Cu3TeS3Cl (R3m): calculated and measured properties

Highest zone-center phonon (calculated without LO-TO splitting): calculated: DFT (PBEsol) 351.8 cm⁻¹; SevenNet-0 (machine-learned potential) 314 cm⁻¹; DFT (PBE) 333.6 cm⁻¹; r2SCAN meta-GGA 353 cm⁻¹ | experiment: 359 cm⁻¹ (powder, Raman)
Lattice constant c: calculated: DFT (PBE) 10.33 Å; DFT (PBEsol) 10.14 Å; r2SCAN meta-GGA 10.29 Å | experiment: 10.401 Å (293 K, diffraction); 10.387 Å (diffraction)
Volume: calculated: HSE06 hybrid DFT 20.53 Å³/atom; SevenNet-0 (machine-learned potential) 20.48 Å³/atom; PBE+D3(BJ) 19.57 Å³/atom; r²SCAN+rVV10 19.65 Å³/atom; AM05 19.83 Å³/atom; CHGNet 0.3.0 (machine-learned potential) 20.49 Å³/atom; DFT (PBEsol) 19.38 Å³/atom; PET-OMat-S (machine-learned potential) 20.41 Å³/atom; PET-OMat-S+D3(BJ) (machine-learned potential) 19.36 Å³/atom; DFT (PBE) 20.62 Å³/atom; r2SCAN meta-GGA 20.01 Å³/atom; PET-OMAD-S (machine-learned potential) 19.41 Å³/atom | experiment: 20.34 Å³/atom (293 K, diffraction); 20.25 Å³/atom (diffraction)
Lattice constant a: calculated: DFT (PBE) 7.438 Å; DFT (PBEsol) 7.278 Å; r2SCAN meta-GGA 7.339 Å | experiment: 7.35 Å (diffraction)